DFT results

A neutral carbon monovacancy (V(C)) (next to 6 Ti) in TaTi7C4 in #160 (calculated in a cell of 24 atoms) was studied in HSEsol, where its DOS near E_F (about ±0.4 eV) equals 0.484 states/eV per atom.

Within r2SCAN meta-GGA, Ta8BP3 in #89 is found to have a ΔE_f of -0.7 eV/atom.

Within r2SCAN+SOC, a neutral V vacancy in Hf3VC4 in Pm-3m (32-atom cell) is found to have a DOS near E_F (about ±0.4 eV) of 0.247 states/eV per atom.

A neutral Rb-on-K antisite in K2RbI3 in P-3m1 (vs. pure elements, 24 atoms/cell) was studied in GGA-PBEsol, where its E_f equals 0.0 eV.

An antimony-for-selenium substitution (Sb(Se)) (site 2 of 3) in Mo3TiS5Se3 in #8 (substitution level 1/6) was studied in r2SCAN+rVV10, where its DOS near E_F (about ±0.4 eV) equals 0.485 states/eV per atom.

Sr substituting for Na in NaH3PNO3 in P63 (1 in 6) was studied in SG4, where its substitution energy equals 1.0 eV.

SnPtNi in #11 was studied in GGA-PBEsol, where its average volume per atom equals 16 Å³/atom.

Within rev-vdW-DF2, PtVSnS6 in #8 is found to have a total magnetic moment per atom of 0.1 Bohr magnetons per atom.

Within HSE06 hybrid DFT, the (11-20) surface plane of Cu3Ag2Pt in #160 (thickness t = 6.8 Å) is found to have a work function of 4.3 eV.

Within MACE-MPA-0 (machine-learned potential), Nb substituting for Ta in Hf2Ta2CN3 in P-3m1 (1 in 8) is found to have a substitution energy of 0.3 eV.

Within HSEsol, the (010) surface plane of eta-Sn4Au in #68 (thickness t = 11.8 Å) (remark: doubtful) is found to have a DOS near E_F (about ±0.2 eV) of 0.428 states/eV per atom.

Within GGA-PBEsol, Pt8Ti in #139 is found to have a ΔE_f of -0.5 eV/atom.

A neutral oxygen monovacancy (V(O)) (site 2 of 5) in Sn3GeO5 in #4 (36-atom host supercell, chemical potentials taken from the elemental phases) was studied in r2SCAN+D3(BJ), where its E_f equals 3.5 eV.

Within DFT-LDA, In3S4 in #227 is found to have an average volume per atom of 23 Å³/atom. In experiments on it, the volume is 22.02 Å³/atom (diffraction).

Within GGA-PBEsol, the (100) surface plane of Sn2In3Ag2 in #12 (thickness t = 8.3 Å) (remark: doubtful) is found to have a DOS near E_F (about ±0.2 eV) of 0.391 states/eV per atom.

ZrCo4Au in F-43m was studied in HSE06 hybrid DFT, where its DOS near E_F (about ±0.4 eV) equals 0.365 states/eV per atom, its spin polarization P close to the Fermi level equals -4.95 % and its largest local spin magnetic moment μ_spin equals 2.031 μ_B.